Q: What does BEEF-vdW give for Zr8V (space group I4/mmm) (remark: not the ground state; doubtful)?
A: The theoretical energy gap is 0.00 eV.

Task: estimate the PBEsol result for Pd2TeSe6 (space group P-31m) (remark: without LO-TO splitting).
Answer: highest Γ-point phonon frequency 206 cm⁻¹

Q: What does r2SCAN+D3(BJ) give for In7GaSe4S4 (space group P3m1) (+1.5% biaxial strain in the (0001) plane)?
A: The direction-averaged hole mass mh (harmonic mean) is 0.297 m₀, the strain-induced change in total energy is 3.388 meV atom⁻¹ and the mean in-plane stress σ∥ (positive = tensile) is 1.338 GPa.

Q: What does PBEsol give for L12 PtNi3 (+1% biaxial strain in the (111) plane)?
A: The magnetization M is 0.60 Bohr magnetons per atom.
Experimentally, unstrained PtNi3 (Cu3Au type, Pm-3m) has a saturation moment per atom of 0.415 μB (0 K, ordered state).

Task: estimate the r2SCAN+rVV10 result for ZrSn2PtS8 (space group P3m1) (+2% uniaxial strain along [1-100]).
Answer: theoretical minimum direct band gap 1.439 eV

Task: estimate the HSE06 result for BaK2GeSSe3 (space group P1) (on the lattice of BaAg2GeSSe3).
Answer: theoretical minimum direct band gap 2.495 eV and direction-averaged hole mass mh (harmonic mean) 0.951 m₀

Task: estimate the HSE06 result for Zn2HgS2Te (space group Cm).
Answer: theoretical minimum direct band gap 1.452 eV

Q: What does PBEsol give for GdMnSi (space group P4/nmm) (+1% biaxial strain in the (100) plane, other dimensions held)?
A: The magnetization M is 3.08 Bohr magnetons per atom.
In the lab, unstrained GdMnSi (P4/nmm) shows a saturation moment per atom of 1.667 μB (magnetisation).

Task: estimate the PBEsol+DMFT result for Hf4Ni3 (space group P6/mmm).
Answer: maximum long-time d-shell magnetic moment in the paramagnetic phase 0.045 Bohr magnetons, largest instantaneous d-electron local moment 1.052 Bohr magnetons and quasiparticle mass enhancement 1.101

Q: What does HSE06 give for Zr3Pt4Sb4 (space group I-42m)?
A: The theoretical minimum direct band gap is 1.912 eV and the direction-averaged hole mass mh (harmonic mean) is 0.476 m₀.

Task: estimate the PBEsol result for Ag2CuAl4 (space group R3m) (-2% biaxial strain in the (0001) plane).
Answer: strain-induced change in total energy 7.174 meV atom⁻¹ and mean in-plane stress σ∥ (positive = tensile) -3.662 GPa

Task: estimate the AM05 result for BaAg2As2 (space group I4/mmm) (on the lattice of BaMn2As2).
Answer: N(E) within ~0.2 eV of EF 0.481 states/eV per atom

Task: estimate the r2SCAN result for ScCsSe2 (space group R-3m).
Answer: frequency of the lowest Γ-point optical mode (negative values denote imaginary frequencies) 60.54 cm⁻¹

Q: What does r2SCAN give for MgAl2Se2Te2 (space group C2)?
A: The average electron effective mass is 0.31 m₀.

Q: What does HSE06 give for Ga5Al2Sb7 (space group I-4m2) (+2.4% uniaxial strain along [001])?
A: The theoretical minimum direct band gap is 0.992 eV, the strain-induced change in total energy is 3.434 meV atom⁻¹ and the σ_uniaxial (tensile > 0) is 1.586 GPa.

Task: estimate the PBEsol result for TaNb2Mo3 (space group I4/mmm) (I4/mmm order with 56% unlike pairs).
Answer: theoretical energy gap 0.00 eV

Q: What does MACE-MPA-0 (machine-learned potential) give for Mg3TaSe4 (space group Cmmm) (remark: without LO-TO splitting)?
A: The highest Γ-point phonon frequency is 253 cm⁻¹.

Task: estimate the r2SCAN result for KLiSn4Cl10 (space group I422) (at 1.5 GPa).
Answer: direction-averaged hole mass mh (harmonic mean) 1.109 m₀

Q: What does PET-MAD-S 1.6 (machine-learned potential) give for Ge3Pb5 (space group Fmm2)?
A: The Voigt–Reuss–Hill shear modulus is 16.31 GPa, the Hill-averaged Young's modulus is 43.33 GPa, the Hill-averaged Poisson ratio is 0.328, the longitudinal sound velocity vl (polycrystalline) is 2.892 km s⁻¹, the shear sound speed (polycrystalline) is 1.462 km s⁻¹ and the elastic Debye temperature θD is 150.5 K.

Task: estimate the TASK result for CdTiN2 (space group P3m1) (on the lattice of ZnTiN2).
Answer: average electron effective mass 0.99 m₀

Task: estimate the PBEsol+SOC result for Co5Si6 (space group Immm).
Answer: theoretical energy gap 0.00 eV

Q: What does PBEsol give for RaIrPtSe6 (space group P312)?
A: The E_f is -0.43 eV atom⁻¹.

Q: What does r2SCAN give for Mg4CuO5 (space group Immm)?
A: The mean atomic volume is 9.3 A^3/atom.

Task: estimate the PBEsol result for URh2Ge2 (space group I4/mmm).
Answer: N(E) within ~0.4 eV of EF 1.598 states/eV per atom and largest on-site spin moment 1.949 Bohr magnetons